CdH2O2 (space group P-3m1) / HSE06@PBE / calculated band gap 3.31 eV; vs measured: CdH2O2 (P-3m1): band gap = 4.45 eV (nanostructure, 40 nm, optical absorption)
NaNCO (space group R3m), +2.4% biaxial strain in the (0001) plane, other dimensions held / DFT (LDA) / calculated band gap 4.25 eV
In2BP3 (space group I-4m2) / HSE06@PBE / calculated band gap 1.01 eV
fcc Ag / SCAN / calculated band gap 0.00 eV; vs measured: band gap = 0 eV (a metal, no gap)
LaYO3 (space group R-3c) / HSE06@PBE / calculated band gap 5.98 eV
B1 BaSe, +1% biaxial strain in the (001) plane / HSE06@PBE / calculated band gap 2.72 eV; vs measured: unstrained BaSe (NaCl type, Fm-3m): band gap = 3.42 eV (single crystal, 2 K, indirect, X conduction band to Γ valence band)
rock-salt NaBr / r²SCAN+D3(BJ) / calculated band gap 5.08 eV; vs measured: band gap = 7.1 eV
zinc-blende CdTe (space group F-43m) / DFT-HSE06 / calculated band gap 1.33 eV; vs measured: band gap = 1.4 eV (zincblende)
Mg3Sb2 (space group P-3m1), -1% uniaxial strain along [11-20] / HSE06@PBE / calculated band gap 0.54 eV; vs measured: unstrained Mg3Sb2 (hexagonal, P-3m1): band gap = 0.82 eV
zinc-blende CdSe (space group F-43m), -2.4% uniaxial strain along [001] / rSCAN / calculated band gap 0.93 eV; vs measured: unstrained CdSe (sphalerite, F-43m): band gap = 1.7 eV (300 K, direct)
SiGe (space group P-3m1), +2% biaxial strain in the (0001) plane / DFT-HSE06 / calculated band gap 0.40 eV; vs measured: Si0.5Ge0.5 (alloy, amorphous): optical gap = 1.45 eV (film, hydrogenated a-Si,Ge:H, about 50 at.% Ge, glow discharge, Tauc plot)
GaBP2 (space group P-4m2), at 1.5 GPa / DFT-PBE / calculated band gap 0.33 eV